Computed values

- GaPO4 [No. 14]: PBE net magnetic moment μ 0.00 μB/atom
- BaLa2MnS5 [No. 140]: PBE maximum local magnetic moment 3.73 μ_B, volume magnetization μ0M 0.00 T, energy advantage of parallel spin alignment over the best alternative arrangement -49 meV per magnetic atom; vs experiment: ordered moment = 4.21 μB (for Mn, 7 K, powder neutron diffraction)
- NaMoS2 [No. 216]: r²SCAN calculated lowest direct bandgap 1.10 eV
- Li2Cd2O3 [No. 12]: r²SCAN calculated lowest direct bandgap 1.00 eV